Simulation summary

crystal, space group, case, method, remark, result, experimental value
AgGaTe2, I-42d, "Na dopant on an Ag site, on 1 of 8 sublattice sites", r2SCANh, -, calculated widest gap near the Fermi level 1.390 eV; calculated gap between filled and empty levels 1.390 eV, undoped AgGaTe2 (I-42d): band gap 1.32 eV
Ta2O5, Pmmn, -, GLLB-SC, -, calculated widest gap near the Fermi level 4.691 eV; calculated gap between filled and empty levels 4.691 eV, Ta2O5 (phase not stated): band gap 3.9 eV
clinopyroxene MgGeO3, -, "Au dopant on a Mg site (site 2 of 2), 25% Au doping", HSE06, -, calculated widest gap near the Fermi level 1.988 eV; calculated gap between filled and empty levels 1.988 eV; net spin moment of the cell 1 μB; largest spin moment on one atom 0.522 μB, "undoped MgGeO3 (Pbca): optical gap 5.68 eV (polycrystal, 295 K, diffuse reflectance)"
RbLuO2, P63/mmc, -, HSE06, -, calculated widest gap near the Fermi level 5.197 eV; calculated gap between filled and empty levels 5.197 eV, -
Cd4Al6O12Te, I-43m, "neutral interstitial Cd, 46-atom host supercell", DD-r2SCANH, doubtful, calculated widest gap near the Fermi level 2.926 eV, -
MoN2, P-6m2, "Se dopant on a N site, on 1 of 36 sublattice sites", LDA, -, calculated widest gap near the Fermi level 0.863 eV; calculated gap between filled and empty levels 0.000 eV, -
USeO5, P21/m, "S substituting for O (site 1 of 3), 1 in 20", HSE06+D3(BJ), -, calculated widest gap near the Fermi level 3.113 eV; calculated gap between filled and empty levels 3.113 eV, -
chalcopyrite AgAlTe2, -, "Bi dopant on a Te site, on 1 of 16 sublattice sites", r2SCAN, -, calculated widest gap near the Fermi level 0.998 eV; calculated gap between filled and empty levels 0.324 eV, "undoped AgAlTe2 (chalcopyrite, I-42d): band gap 2.27 eV (300 K)"